First-principles data

HSE06@PBE gives alpha-caustic soda (space group Cmcm, No. 63) a theoretical electronic band gap of 4.91 eV.

r²SCAN+rVV10 predicts that GeSb2Se2Te2 (space group R-3m) (+1.5% biaxial strain in the (0001) plane) has a theoretical electronic band gap of 0.00 eV.

r²SCAN0 gives Rb2SnCl6 (space group Fm-3m) (on the lattice of Rb2SnBr6) a theoretical electronic band gap of 5.16 eV.

PW91 predicts that NaBiTe2 (space group P3m1) (on the lattice of CuBiTe2) has a theoretical electronic band gap of 0.20 eV.

GLLB-SC gives an isolated sheet of tin platinum sulfide (SnPtS₄) a theoretical electronic band gap of 2.11 eV.

GW (G0W0 from PBE) gives GaAl2As3 (space group I-4m2) a theoretical electronic band gap of 1.90 eV.

HSE06@PBE gives tin tungsten oxide (SnWO₅) (space group Pm, No. 6) a theoretical electronic band gap of 2.12 eV.

HSE06@PBE gives ordered Ga₀.₅Al₀.₅N (space group Pmn2₁, No. 31) a theoretical electronic band gap of 4.35 eV.

DFT (LDA) predicts that ReMo₃S₄Se₄ (space group P6̄m2, No. 187) has a theoretical electronic band gap of 0.00 eV.

DFT (LDA) predicts that disodium disilicate (space group P4/mmm, No. 123) has a theoretical electronic band gap of 1.38 eV.

HSEsol predicts that lead zirconium oxide (space group P4mm, No. 99) has a theoretical electronic band gap of 3.14 eV.

DFT (LDA) gives hafnium zirconium tungsten fluoride (HfZr₂WF₁₂) (space group R3̄m, No. 166) (+1.5% uniaxial deformation along [11̄00], cell otherwise fixed) a theoretical electronic band gap of 0.00 eV.

HSE06@PBE predicts that an isolated sheet of ZnTeO₄ has a theoretical electronic band gap of 3.79 eV.

HSE06+D3(BJ) predicts that an isolated sheet of cadmium bismuth selenide (CdBi₂Se₄) has a theoretical electronic band gap of 1.41 eV.

GW (G0W0 from PBE) gives zinc monoxide (space group P6₃/mmc, No. 194) a theoretical electronic band gap of 1.82 eV. In experiments on ZnO (phase not stated), the band gap is 3.35 eV (bulk literature value).

DFT (PBE) gives matlockite (PbFCl) (space group P4/nmm, No. 129) (ε_biax = -3% in the (001) plane) a theoretical electronic band gap of 3.37 eV. Experimentally, unstrained PbFCl (P4/nmm) has an optical gap of 4.59 eV (single crystal, transmission edge).